- anti-CdCl2-type Cs2O [R-3m], +2.4% biaxial strain in the (0001) plane: PET-MAD-S 1.6 (machine-learned potential) (remark: doubtful: it relaxed to a cell whose proportions differ from the given one's by over 8%) volume per atom 33.4 Å^3/atom [experimental value: unstrained Cs2O (R-3m): volume = 33.10 Å³/atom (diffraction)]
- ordered Hf<sub>0.5</sub>Zr<sub>0.5</sub>N [P-6m2, No. 187], (11-20) in-plane biaxial strain of +3%, no out-of-plane cell relaxation: DFT (PBE) average nearest-neighbour interatomic distance 2.305 angstrom, shortest Zr–neighbor distance in the first coordination shell 2.332 angstrom, longest Zr bond length in the first coordination shell 2.382 angstrom
- ZnCdMgSe<sub>3</sub> [P3m1, No. 156]: HSE06@PBE computed E<sub>g</sub> 1.96 eV
- Zn<sub>2</sub>AgAuNa<sub>2</sub> [P-6m2, No. 187]: DFT (PBE) volume per atom 19.9 Å^3/atom
- layered LiNiO2 [R-3m]: DFT (PBEsol) single-crystal elastic constant C12 163.2 GPa, single-crystal elastic constant C13 69.96 GPa, single-crystal elastic constant C33 201.3 GPa, single-crystal elastic constant C44 46.81 GPa, largest local magnetic moment (spin contribution) 0.750 μ_B, ν<sub>H</sub> 0.377
- Ga<sub>2</sub>Zr<sub>3</sub> [P4/mbm, No. 127], +1.5% (001) biaxial strain: DFT (PBEsol) lattice parameter a 7.375 angstrom, lattice parameter c 3.578 angstrom, volumetric mass density 7.050 g/cm³, average nearest-neighbour interatomic distance 2.705 angstrom, shortest Zr–neighbor distance in the first coordination shell 2.753 angstrom, longest Zr bond length in the first coordination shell 3.252 angstrom [experimental value: unstrained Ga2Zr3 (U3Si2 type, P4/mbm): a = 7.349, c = 3.692 Å]
- NiCoFe [I4mm, No. 107], P = 12 GPa: MEAM (force field) volume per atom 10.7 Å^3/atom
- K<sub>6</sub>Si<sub>2</sub>O<sub>7</sub> [P2<sub>1</sub>/c, No. 14], P = 4 GPa: PBE0@PBE computed minimum vertical band gap 6.541 eV
- W2MoO9 [Cmmm], -1.5% uniaxial strain along [001]: SevenNet-0 (machine-learned potential) volume per atom 14.2 Å^3/atom
- Ga<sub>5</sub>InSe<sub>4</sub>S<sub>2</sub> [Cm, No. 8], +3.6% (100) biaxial strain: PBE+D3(BJ) computed E<sub>g</sub> 0.63 eV
- PtCoFe<sub>2</sub> [Pmm2, No. 25], +1.6% (001) biaxial strain: DFT (PBE) longest Co bond length in the first coordination shell 2.916 angstrom
- CdIn2Se2Te2 [C2], -1.5% uniaxial strain along [100]: PBEsol+D3(BJ) computed minimum vertical band gap 0.548 eV